Y4CNO2 (space group I4/mmm) by MACE-MPA-0 (machine-learned potential) → cell volume per atom 14.8 Å^3/atom
Pd2Tl3 (space group P-3m1) by LDA → softest optical mode frequency at q = 0 (negative if unstable) 64.03 cm-1
FeSbS (space group P21/c) by PBEsol → cell volume per atom 16.0 Å^3/atom [measured: volume = 16.59 Å³/atom (diffraction)]
Nb2V2CN3 (space group Pm) by PET-MAD-S 1.6 (machine-learned potential) → cell volume per atom 9.9 Å^3/atom